First-principles data

* Cu1 O2 Sn1 (P4mm), with the lattice vectors of CdSnO2: LDA+U theoretical band gap 0.0 eV
* Al4 As1 P1 Sb2 (Pm): PBE (remark: doubtful) static dielectric constant 13
* Al1 Ti1 (Pmm2): PBE formation energy -0.2 eV/atom; vs measured: Al1 Ti1 (L10 (γ), P4/mmm): formation enthalpy -75.3 kJ/mol (298 K)
* O1 Sn1, ultrathin sheet, +1% in-plane biaxial strain: LDA lowest optical phonon at the zone centre (negative if imaginary) 110.7 cm⁻¹
* Ni1 Pd1 (Pm-3m): PBE volume 13 Å³/atom
* Mo1 N2 Nb1 (Imm2), biaxial ε∥ = +1.5%, (001) plane: r2SCAN volume 11 Å³/atom
* Na2 O5 Si2 (P4/mmm), biaxial ε∥ = +0.5%, (100) plane: PBEsol energy relative to the unstrained cell -0.349 meV/atom, mean in-plane stress, positive in tension -1.500 GPa
* α-MoSi2 (I4/mmm), +1.6% uniaxial strain along [110]: PBEsol+SOC density of states within about 0.2 eV of the Fermi level 0.087 states/eV per atom
* theta-Al2Cu (I4/mcm): r2SCAN volume 14 Å³/atom; vs measured: volume 14.96 Å³/atom (diffraction)
* bcc Sb: rVV10 density of states within about 0.2 eV of the Fermi level 0.674 states/eV per atom, mean Fermi velocity 13.25 10⁵ m/s, shear modulus (Hill average) 14.93 GPa, Young's modulus (Hill average) 41.00 GPa, Poisson's ratio (Hill average) 0.373, longitudinal speed of sound in a polycrystal 3.221 km/s; vs measured: Sb (A7, R-3m): shear modulus 20.7 GPa; Sb (R-3m): Young's modulus 77.9 GPa (as-cast), Poisson's ratio 0.251; Sb (rhombohedral, R-3m): longitudinal speed of sound 3140 m/s (293 K)
* S2 Si1 Ti1 (Pmm2): PBE+D3(BJ) volume 16 Å³/atom
* SnGeSiN4 (Pm), -2% biaxial strain in the (001) plane: PBE (remark: doubtful) hole mass (harmonic mean over directions) 1.620 m_e, energy relative to the unstrained cell 9.862 meV/atom